Ba2YGaTe5 (Cmc21): calculated and measured properties

Band gap
- calculated, HSE06@PBE: 0.92 eV
- calculated, HSE06 with spin-orbit coupling, on the r2SCAN+rVV10 structure: 0.82 eV
- calculated, mTASK, on the r2SCAN+rVV10 structure: 1.28 eV
- calculated, r²SCAN: 0.78 eV
- calculated, DFT-LDA: 0.25 eV
- calculated, BEEF-vdW: 0.48 eV
- calculated, B3LYP, on the r2SCAN+rVV10 structure: 1.42 eV
- calculated, r2SCAN0, on the r2SCAN+rVV10 structure: 1.88 eV
- calculated, HSE: 1.09 eV
- calculated, PBE0, on the r2SCAN+rVV10 structure: 1.70 eV
- calculated, PBE0: 1.78 eV
- calculated, B3LYP: 1.55 eV
- calculated, HLE17, on the r2SCAN+rVV10 structure: 0.79 eV
- calculated, PBEsol-1/2, on the r2SCAN+rVV10 structure: 1.19 eV
- expt.: 1.08 eV (powder, diffuse reflectance)

Volume
- calculated, MS2: 35.7 Å³/atom
- calculated, r²SCAN: 36.34 Å³/atom
- calculated, vdW-DF2: 39.44 Å³/atom
- calculated, BEEF-vdW: 37.32 Å³/atom
- calculated, r2SCANh: 36.25 Å³/atom
- calculated, B3LYP: 38.59 Å³/atom
- calculated, revPBE: 38.01 Å³/atom
- calculated, PBE0: 36.09 Å³/atom
- calculated, DFT-LDA: 32.98 Å³/atom
- calculated, rVV10: 36.48 Å³/atom
- calculated, GGA-PBE: 36.51 Å³/atom
- calculated, GGA-PBEsol: 34.15 Å³/atom
- calculated, HSE: 36.08 Å³/atom
- calculated, r2SCAN+rVV10: 35.39 Å³/atom
- expt.: 34.73 Å³/atom (153 K, diffraction)